When a neutral As interstitial in InGa3N2As2 (Pm) (32-atom cell) is calculated with HISS, the DOS within ~0.4 eV of EF is 0.115 states/eV per atom.

When CSi7 (C2/m, monoclinic) is calculated with PBEsol, the DOS within ~0.2 eV of EF is 0.399 states/eV per atom.

We ran PBEsol on La2NiZn3 (Pmm2, orthorhombic) and found that its DOS within ~0.4 eV of EF is 0.812 states/eV per atom.

We ran r2SCAN+rVV10 on GaMg2N4Sb (Pmn21, orthorhombic) and found that its calculated maximum gap around the Fermi energy is 1.851 eV and its calculated gap between the highest occupied and lowest unoccupied levels is 1.851 eV.

When Cd substituting for Ag in AgP3O8 (C2/m) (1 in 4) is calculated with sX-LDA, the calculated maximum gap around the Fermi energy is 3.743 eV, the calculated gap between the highest occupied and lowest unoccupied levels is 0.863 eV, the total spin magnetic moment of the cell is 1 μB and the max. atomic spin moment ms is 0.418 μB.

We ran HSE06 on Ti_In^{0} (site 1 of 2) in CaIn2O6Ti (R3, rhombohedral) (40-atom cell, from the pure elements) (remark: doubtful: it includes the strain energy of another functional's geometry) and found that its ΔEf is -3.29 eV.

We ran rVV10 on V_Br^{0} in BrClSn (Pnma, orthorhombic) (24-atom cell, from the pure elements) and found that its ΔEf is 3.09 eV.

We ran PBEsol on GdCoB2 (Cc) and found that its max. atomic spin moment ms is 6.945 μB.

When Se_I (2-fold site) in Bi6I12PbPt (R-3, rhombohedral) (1 in 24) is calculated with r2SCAN+D3(BJ), the lattice parameter a is 15.91 Å, the unit cell dimension c is 11.03 Å, the avg. dopant–NN distance (2 neighbors) is 2.689 Å and the relative change in volume per atom is -1.516 %.

When Sb_Si in Si3Zr5 (P-31m, trigonal) (1 in 18) is calculated with MS-B86bl (remark: doubtful: it includes the strain energy of another functional's geometry), the substitution energy E_sub is 0.24 eV.

We ran r2SCAN on Ag7PtZn (Imm2, orthorhombic) and found that its mean interatomic distance between silver and its 12 nearest neighbouring atoms is 2.869 Å.

We ran HSE06 on V_Te^{0} (site 1 of 2) in CdSeTeZn (I212121, orthorhombic) (32-atom cell) and found that its calculated maximum gap around the Fermi energy is 1.687 eV and its calculated gap between the highest occupied and lowest unoccupied levels is 1.687 eV.

We ran SCAN+rVV10 on BrCaI2K (P21/m, monoclinic) (remark: doubtful: it includes the strain energy of another functional's geometry) and found that its heat of formation is -2.07 eV per atom.

When PbTe2 (I4/mcm) is calculated with PET-MAD-S 1.6 (machine-learned potential), the heat of formation is -0.30 eV per atom.

We ran r2SCAN on Nb14RhW (Cmmm, orthorhombic) and found that its DOS within ~0.4 eV of EF is 1.038 states/eV per atom.

We ran r2SCAN on the dipalladium silicide(100) surface (P4/nmm, tetragonal) (9.3 Å film) and found that its surface energy per unit area is 1.37 J m⁻².

When the NiRh4Si2(10-11) surface (R-3m, rhombohedral) (10.3 Å film) is calculated with vdW-DF-C09 (remark: doubtful: it includes the strain energy of another functional's geometry), the surface energy per unit area is 2.68 J m⁻².

We ran PBEsol+DMFT on the Fe3Mn(110) surface (P4/mmm, tetragonal) (5.9 Å film) and found that its largest persistent d-electron local moment in the paramagnet is 2.898 μB and its instantaneous d-shell moment (maximum over sites) is 3.261 μB.

When CdF4Ni (Cmmm, orthorhombic) is calculated with PBEsol, the calculated band gap Eg is 0.93 eV.

We ran PET-OMat-S (machine-learned potential) on MgRhZn (I4/mmm, tetragonal) and found that its V/N is 16.5 Å^3/atom.

We ran v2-sregTM on the MoV5(110) surface (C2/m, monoclinic) (11.0 Å film) and found that its calculated band gap Eg is 0.00 eV.

We ran RS-DDH on V_Ba^{0} (10-fold site) in Ba3ClInS4 (I4/mcm, tetragonal) (36-atom cell) (remark: doubtful: the k-mesh, or the interpolation on it, may be too coarse) and found that its calculated maximum gap around the Fermi energy is 3.494 eV.

When Si_Al in purple gold (AuAl2) (1 in 16) is calculated with LDA, the DOS within ~0.4 eV of EF is 0.276 states/eV per atom.

When V_Al^{0} in AlInMg (I4mm, tetragonal) (27-atom cell) is calculated with MN15-L, the DOS within ~0.4 eV of EF is 0.412 states/eV per atom.

We ran HSE06 on FeInRh2 (Fm-3m, cubic) and found that its DOS within ~0.2 eV of EF is 0.187 states/eV per atom, its spin polarisation in the vicinity of the Fermi level is 97.06 % and its max. atomic spin moment ms is 3.734 μB.

We ran PBEsol on the O4PtSn(110) surface (I41md, tetragonal) (4.6 Å film) and found that its calculated band gap Eg is 0.51 eV.

We ran HSE06 on the Co5FeZn2(100) surface (I4/mmm, tetragonal) (5.9 Å film) and found that its calculated band gap Eg is 0.00 eV.

When the RuTa11(001) surface (Immm, orthorhombic) (13.7 Å film) is calculated with HSE06, the DOS within ~0.2 eV of EF is 0.809 states/eV per atom.

When Bi_Ge in Ge3Ti5 (P-31m, trigonal) (1 in 18) is calculated with HSE06, the substitution energy E_sub is 1.95 eV.

When Na4NpO5 (I4/m, tetragonal) is calculated with PBEsol, the V/N is 13.0 Å^3/atom. Experimentally, it has a volume of 13.10 Å³/atom (298 K, diffraction).

When the In2Pd(111) surface (Fm-3m, cubic) (11.0 Å film) is calculated with r2SCAN, the nearest-neighbor distance averaged over all atoms is 2.746 Å, the separation of the film's two opposite outermost atomic planes is 8.999 Å and the separation of the closest pair of atoms is 2.738 Å.

When AgAl2Au (P-1, triclinic) is calculated with r2SCAN+SOC (remark: doubtful: it includes the strain energy of another functional's geometry), the heat of formation is -0.23 eV per atom.